DFT results

compound	space group	case	theory	remark	result	observed
YInO₃	Pnma, #62	-	PBEsol	-	E_f -2.6 eV per atom	-
WNbGe₂Si₂	Cm, #8	-	WC	-	density of states within about 0.2 eV of the Fermi energy 0.271 states/eV per atom	-
Ba4SeS2Te	Pmmm	+1% uniaxial strain along [001]	HSE06	-	calculated smallest direct gap 2.647 eV	-
MgHg₂Pb₂S₅	Imm2, #44	-	PET-OMAD-S (machine-learned potential)	-	average volume per atom 28 Å³/atom	-
Rb₂SiH₆	Fm-3m, #225	-	rSCAN	-	mh* (harmonic average over directions) 1.434 m0	-
gamma-InSe	R3m	at 2 GPa	r2SCAN+D3(BJ)	-	average volume per atom 28 Å³/atom	-
LaScCN₂O₂	P3m1, #156	-	DD-r2SCANH	-	calculated energy gap 5.5 eV	-
GeSe	R-3m, #166	lattice fixed to that of GeTe	r2SCAN+rVV10	-	lowest Γ-point phonon frequency excluding acoustic modes (imaginary reported as negative) 43.42 cm⁻¹	-
TiS	P-6m2	-	rVV10	-	average volume per atom 15 Å³/atom	TiS (R-3m): volume = 14.86 Å³/atom (diffraction)
RuPdNi₂	P4/mmm, #123	lattice fixed to that of MnPdNi₂	PBEsol	-	magnetization M 0.0 μ_B/atom	-
AlSiS	R-3m, #166	-	LDA	-	calculated energy gap 0.8 eV	-
RbK3Zn2Se4	Cm	-	r2SCAN	-	average volume per atom 30 Å³/atom	-
AsGaO₂S	P4mm, #99	-	PBEsol	without LO-TO splitting	highest Γ-point phonon frequency 595 cm⁻¹	-
HfZrMoN₃	P6₃mc, #186	-	optB88-vdW	-	calculated energy gap 0.0 eV	-
Sc₂SeTe	P6₃/mmc, #194	-	MACE-MPA-0 (machine-learned potential)	-	stiffness matrix element C44 55.85 GPa; Poisson's ratio (Hill) 0.287; longitudinal acoustic velocity (polycrystalline average) 4.586 km/s; transverse sound velocity vt of the polycrystalline aggregate 2.506 km/s; ΘD (elastic) 291.6 K	-
NbPd3Zn2	P4/mmm	-	LDA	doubtful: it includes the strain energy of another functional's geometry	E_f -0.6 eV per atom	-